DFT-PBEsol gives Ca3SnSe4 (Cmmm, no. 65) a transverse speed of sound in a polycrystal of 2.651 km/s and an elastic Debye temperature of 296.2 K.
DFT-PBEsol predicts that Au5Ni (P4/mmm, no. 123) has a density of states within about 0.2 eV of the Fermi level of 0.457 states/eV per atom, a shear modulus (Hill average) of 30.70 GPa, a Young's modulus (Hill average) of 87.16 GPa, an elastic constant C11 of 213.3 GPa, an elastic constant C12 of 156.0 GPa and an elastic constant C13 of 172.7 GPa.
DFT-PBEsol predicts that ScHfRuNi (F-43m, no. 216) has a formation energy of -0.56 eV/atom.
DFT-HSE06 gives Cs2SrCdCl6 (Fm-3m, no. 225) ((110)-plane biaxial strain: -0.8%) a calculated smallest direct gap of 5.606 eV, an energy relative to the unstrained cell of 1.169 meV/atom and a mean in-plane stress, positive in tension of -0.340 GPa.
MACE-MPA-0 (machine-learned potential) gives Hf3Ir6Zn2Ga (Immm) a volume of 15.7 Å³/atom.
HSE06+D3(BJ) gives W2SnS3Se3 (Cm) (-1.6% biaxial strain in the (001) plane) a volume of 19.1 Å³/atom.
DFT-r2SCAN gives YGaOSe2 (P4/nmm, no. 129) a volume of 19.5 Å³/atom.
DFT-HSE06 predicts that SrScCuTe3 (Cmcm) has a calculated smallest direct gap of 1.251 eV.
DFT-r2SCAN predicts that famatinite Cu3SbS4 ((100) in-plane biaxial strain of +2.4%, no out-of-plane cell relaxation) (remark: without LO-TO splitting) has a highest zone-center phonon of 291 cm-1. As measured, Cu3SbS4 (I-42m) has a highest zone-centre phonon of 340 cm⁻¹ (nanostructure, micro-Raman).
MACE-MPA-0 (machine-learned potential) gives WMoRuNi (Pmm2, no. 25) a volume of 14.1 Å³/atom.
DFT-r2SCAN gives Ag6AsPS8 (Pm, no. 6) an electron effective mass of 0.24 m_e.
r2SCAN+D3(BJ) predicts that AsTeS2 (P1, no. 1) has a lowest optical phonon at the zone centre (negative if imaginary) of 42.20 cm⁻¹.
PET-OMAD-S (machine-learned potential) predicts that MoPd2Ir (Cmcm, no. 63) has a volume of 14.5 Å³/atom.
DFT-r2SCAN gives CsRbCd2P2 (P4mm, no. 99) a formation energy of -0.45 eV/atom.
DFT-PBEsol gives Na3PO4 (I-42m, no. 121) (remark: without LO-TO splitting) a highest zone-center phonon of 979 cm-1.
PET-OMAD-S (machine-learned potential) gives Li2BeS2 (Ibam, no. 72) a formation energy of -1.21 eV/atom.
optB86b-vdW gives Sr3SSe2 (P-3m1) a lowest optical phonon at the zone centre (negative if imaginary) of 81.41 cm⁻¹.
r2SCAN+SOC predicts that AgCu2AsTe4 (I-42m, no. 121) has a formation energy of -0.05 eV/atom.
EAM (force field) gives Co2PdAl3 (P-3m1, no. 164) a highest zone-centre vibration of the computed cell of 295.6 cm⁻¹ and an energy of mixing from PdAl and CoAl in the Pm-3m structure of 22.84 meV/atom.
DFT-r2SCAN gives ScInAlN3 (P3m1) (-1.5% uniaxial strain along [1-100]) a volume of 10.7 Å³/atom.
DD-r2SCANH predicts that RbLiZnO2 (P3m1) has a calculated band gap of 4.52 eV.
DFT-r2SCAN predicts that chalcopyrite ZnGeAs2 has a volume of 22.5 Å³/atom. Measurements on ZnGeAs2 (I-42d) find a volume of 22.40 Å³/atom (diffraction).
optB88-vdW gives Pd5SnSe2 (I4/mmm, no. 139) ((001)-plane biaxial strain: +3%) a density of states within about 0.2 eV of the Fermi level of 0.522 states/eV per atom.
DFT-PBEsol gives LaAg4Al2 (I4/mmm, no. 139) a bulk modulus of 99 GPa.